| Crystal | Symmetry | System | Method | Result | measured |
|---|---|---|---|---|---|
| zircon-type HfSiO$_{4}$ | - | +3.6% uniaxial strain along [100] | PET-MAD-S 1.6 (machine-learned potential) | volume per atom 11.1 A^3/atom | unstrained HfSiO4 (I41/amd): volume = 10.73 Å³/atom (diffraction) |
| NbTaCN | Amm2 | started as Pm | PET-OMAD-S (machine-learned potential) | lowest q = 0 optical phonon frequency ν$_{opt}$ (minus sign if imaginary) -63.05 cm⁻¹ | - |
| Ag$_{3}$Na$_{3}$K$_{2}$Se$_{4}$ | Cm | +2% biaxial strain in the (001) plane | DFT-PBE | calculated direct gap E$_{g}$,dir 1.005 eV | - |
| VInN$_{2}$Cl$_{2}$ | Cm | - | DFT (LDA) | calculated direct gap E$_{g}$,dir 1.394 eV | - |